Calculated properties

compound; symmetry; system; functional; remark; high-frequency dielectric constant ε∞; expt.
zinc-blende BP; F-43m; -; revPBE+D3; -; 9.14; electronic permittivity 8.6 (zincblende)
diamond cubic Si; Fd-3m; -; RPBE; -; 12.8; electronic permittivity 11.6 (diamond, 300 K)
paraelectric SbSI; Pnma; on the r2SCAN+D4 structure; r2SCAN; -; 8.76; SbSI (phase not stated): electronic permittivity 10 (along c, 295 K)
Ba3Sr2Ti5O15; No. 12; -; PBE0; -; 5.27; -
zinc-blende GaAs; F-43m; -; HSE06+D3; -; 10.5; electronic permittivity 10.6 (zincblende, 300 K)
SrGa2O4; No. 14; -; PBE; -; 3.41; -
2H-SnS2; No. 164; on the r2SCAN+rVV10 structure; r2SCAN+rVV10 with independent particles and HSE06's gap; -; 6.98; electronic permittivity 5.7 (along c, infrared reflectivity)
rhombohedral Bi2Te3; R-3m; -; HSE06+D3; -; 30.7; electronic permittivity 50 (single crystal, along c, infrared optics)
AlAs; -; -; r2SCANh; -; 7.89; electronic permittivity 8.2 (zinc-blende)
zinc-blende AlP; F-43m; -; PBE+D3; -; 8.08; electronic permittivity 7.54
spinel ZnGa2O4; No. 227; -; r2SCAN0; -; 3.47; electronic permittivity 3.78 (single crystal, infrared ellipsometry)
Ca2Ta2O7; C2; -; BLYP; -; 4.58; -
β-Ga2O3; -; -; B3LYP; -; 3.64; electronic permittivity 3.6 (β)
B1 NaI; -; on the r2SCAN+rVV10 structure; r2SCAN+rVV10 with independent particles and r2SCAN+rVV10's gap; -; 3.52; electronic permittivity 2.96
ZnTe; -; -; LDA; -; 9.15; electronic permittivity 7.28
Eu2W3O12; No. 15; -; HSE06; -; 3.70; -
scheelite-type BaMoO4; No. 88; -; revPBE; -; 3.36; -
α-BiB3O6; -; on the r2SCAN structure; HSE06; on the structure from r²SCAN; 3.20; electronic permittivity 3.3 (monoclinic, single crystal, along c, 300 K, polarized IR reflectivity)
alpha-LiZnPO4; -; -; HSE06; -; 2.46; -
aragonite CaCO3; No. 62; -; BLYP; -; 2.80; CaCO3 (R-3c): electronic permittivity 2.63 (in the basal plane, infrared reflectance)
rock-salt SnTe; Fm-3m; -; HSEsol; -; 53.0; electronic permittivity 45
spinel Na2WO4; -; -; LDA; -; 2.95; -
Ba5Ta4O15; P-3m1; -; BLYP; -; 4.56; -
eulytine (Bi4Si3O12); -; -; B3LYP; -; 3.63; -